First-principles data

[DFT-r2SCAN] MgLaB [Cmcm]: shortest B–B bond length = 1.67 Å, shortest La–B distance = 2.81 Å, shortest Mg–Mg bond length = 3.06 Å
[DFT-r2SCAN] CuPt3Ca2Sb4 [P-4m2]: spectral reflectance R(λ) at 450 nm = 41 %, spectral reflectance R(λ) at 550 nm = 34 %, spectral reflectance R(λ) at 633 nm = 45 %, spectral reflectance R(λ) at 650 nm = 49 %
[DFT-r2SCAN] VSb2 [Fddd]: cell volume per atom = 20.8 Å3/atom [experiment: VSb2 (I4/mcm): volume 20.18 Å³/atom (293 K, diffraction)]
[DFT-r2SCAN] Y3Ga4Ge2 [P-62m]: unscreened Drude plasma frequency ħω_p = 2.91 eV, minimum unscreened ħω_p over polarizations = 2.42 eV, lowest plasmon energy = 14.60 eV, plasmonic quality factor −ε1/ε2 at 633 nm = 0.20, fraction of incident sunlight absorbed by an opaque specimen = 38 %, daylight transmittance of a 10 nm film = 20 %